Simulation summary

DFT (r2SCAN) predicts that Ti4Ta3V (space group #229) (no spin) has a bulk modulus of 151 GPa.

DFT (r2SCAN) predicts that sodium cyanate (space group #160) has a cell volume per atom of 13.8 A^3/atom. Experiment gives NaOCN (R3m) a volume of 13.93 Å³/atom (diffraction).

derived from r²SCAN and from AFQMC on cohesion (with the RPA's size correction) predicts that β-silicon carbide has a volume-normalised AFQMC cohesive energy of 0.626 eV/Å³.

BEEF-vdW against the same mixture predicts that Li8Sb2O8(O2) (space group #2) (compare: mixture) has a BEEF-vdW energy relative to the mixture of competing phases of 34 meV atom⁻¹.

r²SCAN+rVV10 predicts that Ba3Si2As4 (space group #15) has a ρ of 4.69 g cm⁻³, an energy relative to competing phases of -10 meV atom⁻¹ and a cohesive energy of the solid of 4.17 eV per atom.

r²SCAN+rVV10 predicts that BaBiTeS2 (space group #6) has a ρ of 5.76 g cm⁻³ and a cohesive energy of the solid of 3.83 eV per atom.

r²SCAN+rVV10 gives Si6C8N3F15 (space group #143) a cell volume per atom of 12.4 A^3/atom.

DFT (r2SCAN) gives Li5Mn2NbO8 (space group #87) an E_f of -2.32 eV per atom.

DFT (r2SCAN) predicts that Ba2LaCuTiO7 (space group #107) has a ρ of 6.44 g cm⁻³, an energy relative to competing phases of 25 meV atom⁻¹ and a cohesive energy of the solid of 5.87 eV per atom.

DFT (r2SCAN) gives cesium tetrafluoroborate (space group #137) a net magnetization of 0.00 μB/atom.

r²SCAN+rVV10 predicts that BiCdO2I (space group #123) has an E_f of -1.16 eV per atom.

DFT (r2SCAN) predicts that Hg2Mn2OF6 (space group #227) (remark: the magnetic order is undecided) has a net magnetization of 0.84 μB/atom.